[r²SCAN+rVV10] NbS (space group P-6m2): volume = 16 Å³/atom; vs measured: volume 15.55 Å³/atom (diffraction)
[GGA-PBEsol] Mg3CdO4 (space group Imm2) (remark: doubtful: two programs disagree under PBEsol): mean lattice thermal conductivity at 300 K = 10.29 W/(m K), mean lattice thermal conductivity at 300 K with a single isotope of each element = 10.51 W/(m K)
[DFT-LDA] InGa2AlAs4 (space group P3m1): lowest optical phonon at the zone centre (negative if imaginary) = 40.96 cm⁻¹
[HSE] CdLaAuGa (space group F-43m): Poisson's ratio (Hill average) = 0.364, longitudinal speed of sound in a polycrystal = 3.229 km/s, transverse speed of sound in a polycrystal = 1.493 km/s, elastic Debye temperature = 176.4 K
[r²SCAN] titanium(II) selenide (TiSe) (space group P6_3/mmc), +1% axial strain in the [0001] direction: lowest optical phonon at the zone centre (negative if imaginary) = 168.5 cm⁻¹
[r²SCAN+D3(BJ)-ATM] Zr2Rh2AsP (space group P-4m2): highest zone-centre vibration of the computed cell = 296.8 cm⁻¹
[HSE] AlNb2MoW2 (space group C2/m): density of states within about 0.4 eV of the Fermi level = 0.558 states/eV per atom, shear modulus (Hill average) = 57.45 GPa, Young's modulus (Hill average) = 159.1 GPa, highest zone-centre vibration of the computed cell = 341.4 cm⁻¹, energy of mixing from AlNb2Mo3 and AlNb2W3 in the Cmmm structure = 11.39 meV/atom, Poisson's ratio (Hill average) = 0.384
[HSE] AgIrZn2 (space group I-4m2): density of states within about 0.2 eV of the Fermi level = 0.332 states/eV per atom, mean Fermi velocity = 7.992 10⁵ m/s
[rev-vdW-DF2] SrPdSb (space group P-6m2), +3% axial strain in the [1-100] direction (remark: without LO-TO splitting): highest zone-center phonon frequency = 179 cm-1
[r²SCAN] Ba2SrIn4O9 (space group R32): volume = 15 Å³/atom
[HSE] BaZrP2O8 (space group P-3m1): lowest optical phonon at the zone centre (negative if imaginary) = -38.73 cm⁻¹
[r²SCAN] In2Al2NP3 (space group Amm2), at the lattice parameters of In2Al2NAs3 (remark: without LO-TO splitting): highest zone-center phonon frequency = 536 cm-1
[HSE] Cd2Mg2SSe3 (space group P3m1): theoretical band gap = 2.3 eV
[HSE] SbRh3 (space group Pm-3m) (remark: without LO-TO splitting): highest zone-center phonon frequency = 244 cm-1
[r²SCAN] Sr2CdO3 (space group P-3m1): density = 5.916 g/cm³, mean distance to the nearest neighbour = 2.485 Å, lattice constant a = 3.574 Å, lattice constant c = 8.516 Å, mean distance from the Sr site to its 6 nearest neighbours = 2.541 Å
[PET-OMAD-S (machine-learned potential)] MgRhCu2 (space group I-4m2): shear modulus (Hill average) = 48.09 GPa, Young's modulus (Hill average) = 129.0 GPa, elastic constant C11 = 172.7 GPa, elastic constant C12 = 112.3 GPa, elastic constant C13 = 123.7 GPa, elastic constant C33 = 157.6 GPa
[GGA-PBEsol] Si2CN4 (space group Aea2), +1% isotropic strain within the (001) plane: volume = 14 Å³/atom
[GGA-PBEsol] A15 trivanadium silicide, -3% axial strain in the [110] direction: volume = 12 Å³/atom; vs measured: unstrained V3Si (Pm-3n): volume 13.24 Å³/atom (diffraction)
[GGA-PBEsol] Ge3Si (space group R3m), -1% biaxial strain in the (0001) plane: volume = 22 Å³/atom
[MS2] LiLaRhSb (space group F-43m): volume = 20 Å³/atom
[LDA (VWN)] Ta4Ni5Ir3 (space group C2/m): density of states within about 0.4 eV of the Fermi level = 0.839 states/eV per atom
[PET-OMAD-S (machine-learned potential)] InAl2P3 (space group Imm2), under 1 GPa: volume = 22 Å³/atom
[GGA-PBEsol] Fe4Ir (space group I4/m), +3% uniaxial strain along [110], other dimensions held: net magnetic moment = 2.1 μB/atom
[r²SCAN] MgZn2S3 (space group P6_3mc): theoretical band gap = 3.0 eV
[DFT-LDA] Zr2RuRh (space group Fm-3m): theoretical band gap = 0.0 eV
[r²SCAN+D3(BJ)] InGaSSe (space group Cm), -2.25% isotropic strain within the (001) plane: lattice constant a = 10.71 Å, lattice constant b = 3.726 Å, lattice constant c = 5.112 Å, density = 5.109 g/cm³, mean distance to the nearest neighbour = 2.439 Å, shortest distance from Ga to its first shell of neighbours = 2.351 Å
[r²SCAN] Pb5S4Se (space group C2/m) (remark: doubtful): mean electron effective mass = 0.17 m_e
[r²SCAN+rVV10] Ta5Ni2 (space group I4/mmm): volume = 16 Å³/atom
[GW (G0W0 from r²SCAN)] TlVF6 (space group R-3m): theoretical smallest direct gap = 6.359 eV
[PBEsol+D3(BJ)] beryllium monosulfide (BeS) (space group P4_2/mnm) (remark: doubtful: it includes the strain energy of another functional's geometry): formation energy = -1.1 eV/atom; vs measured: BeS (sphalerite, F-43m): formation enthalpy -56.1 kcal/mol (powder)
[Tersoff (force field)] gallium mononitride (GaN), +1% isotropic strain within the (10-10) plane (remark: without LO-TO splitting): highest zone-center phonon frequency = 777 cm-1; vs measured: unstrained GaN (P63mc): highest zone-centre phonon 692 cm⁻¹ (300 K, inelastic x-ray scattering)
[PBEsol+DMFT] Mo8Al3B (space group P422): largest lasting moment of a d shell in the paramagnet = 0.100 μB, largest instantaneous moment of a d shell = 1.769 μB, mass enhancement of the quasiparticles = 1.118